| crystal | space group | case | functional | remark | result | lab value |
|---|---|---|---|---|---|---|
| KH | R3m | - | PBEsol | - | volume per atom 21.9 Å³/atom | KH (Fm-3m): volume = 23.15 Å³/atom (diffraction) |
| LaCdAsO | P4/nmm, tetragonal | - | PBEsol | - | C13 43.90 GPa; C33 85.61 GPa; C44 32.54 GPa; VRH Poisson's ratio 0.266; v_L (polycrystal) 4.145 km s⁻¹; polycrystalline shear wave velocity 2.339 km s⁻¹ | - |
| NbAu2Ag | P4/mmm | - | HSE06 | - | lowest optical phonon frequency at Γ (imaginary shown as negative) 73.55 cm^-1 | - |
| SrTa2O6 | Pbam | - | r2SCAN+rVV10 | doubtful: it includes the strain energy of another functional's geometry | formation energy from the elements -3.34 eV atom⁻¹ | - |
| HfCuGa₂ | P4/mmm, tetragonal | - | BLYP | - | near-Fermi-level density of states (DOS, window half-width ≈ 0.2 eV) 0.343 states/eV per atom; Fermi velocity averaged over the Fermi surface 6.633 10⁵ m/s | - |
| Sc2TiN | Immm | on the lattice of Sc2ZrN | PBEsol+DMFT | - | maximum long-time d-shell magnetic moment in the paramagnetic phase 0.287 μ_B; maximum instantaneous local moment of a d shell 1.632 μ_B; quasiparticle mass renormalization 1.165 | - |
| magnesium telluride | Fm3̄m, cubic | +1.5% (111) biaxial strain | r2SCAN | without LO-TO splitting | maximum zone-center phonon frequency (no LO-TO splitting) 133 cm^-1 | unstrained MgTe (phase not stated): zone-centre TO phonon = 235 cm⁻¹ (300 K, Raman spectroscopy) |
| YHf₂ | R3̄m, rhombohedral | - | HSE06 | - | volume per atom 25.8 Å³/atom | - |